Computed values

## ordered ZnS<sub>0.75</sub>Se<sub>0.25</sub> in #156
GW (G0W0 from PBE) results
calculated direct band gap: 2.776 eV

## LiAlO2 in P41212, +0.5% biaxial strain in the (001) plane
PET-OMAD-S (machine-learned potential) results
energy relative to the unstrained structure: 0.251 meV atom⁻¹
average in-plane stress (σ<sub>xx</sub> + σ<sub>yy</sub>)/2 (tensile > 0): 0.766 GPa

## SSeW, sheet
Stillinger-Weber (force field) results
frequency of the lowest Γ-point optical mode (negative values denote imaginary frequencies): 201.3 cm^-1

## CdSiSbCl in P3m1
rev-vdW-DF2 results
density of states within about 0.2 eV of the Fermi energy: 0.517 states/eV per atom

## AlZr<sub>2</sub> in #140, -0.5% biaxial strain parallel to (001)
DFT (r2SCAN) results
cell parameter a: 6.784 Å
unit-cell parameter c: 5.448 Å
theoretical density: 5.548 g/cc
average nearest-neighbor distance: 2.847 Å
d<sub>min</sub>(Zr–first shell): 2.908 Å
distance from Zr to its farthest first-shell neighbor: 2.916 Å
measured: unstrained AlZr2 (I4/mcm): a = 6.854, c = 5.501 Å (powder, X-ray diffraction); unstrained AlZr2 (phase not stated): density = 5.654 g/cm³ (X-ray density)

## beta-lead(II) fluoride, +1.5% biaxial strain parallel to (111)
DFT-PBEsol results
energy relative to the unstrained structure: 2.175 meV atom⁻¹
average in-plane stress (σ<sub>xx</sub> + σ<sub>yy</sub>)/2 (tensile > 0): 1.408 GPa

## β-germanium(IV) nitride
DFT-PBE results
ΔH<sub>f</sub>: 0.00 eV atom⁻¹
measured: Ge3N4 (phase not stated): formation enthalpy = -65.27 kJ/mol, or -0.09664 eV/atom (298 K)

## Fe<sub>2</sub>O<sub>6</sub>PbSn in #123
DFT-PBEsol results
theoretical density: 8.069 g/cc
average nearest-neighbor distance: 2.055 Å
cell parameter a: 5.368 Å
unit-cell parameter c: 3.811 Å
average distance from the Fe site to its 6 nearest neighbors: 1.901 Å

## AuCl<sub>6</sub>CsInRb in #216
PET-MAD-S 1.6 (machine-learned potential) results
C11: -136.5 GPa
C12: 116.8 GPa
C44: 10.14 GPa

## La4CuAlO8 in C2/m
DFT-PBEsol results
remark: doubtful: the gap is so narrow that the bands may be inverted
effective mass of electrons: 1.44 mₑ

## PbO (lead monoxide), sheet, uniaxially strained in-plane by +3%, normal to a shortest lattice vector
DFT-PBE results
energy relative to the unstrained structure: -0.019 meV atom⁻¹
uniaxial stress (tension positive): 0.002 N/m

## rock-salt magnesium sulphide in #225
DFT-PBEsol results
ΔH<sub>f</sub>: -1.49 eV atom⁻¹
measured: formation enthalpy = -346 kJ/mol (298.15 K)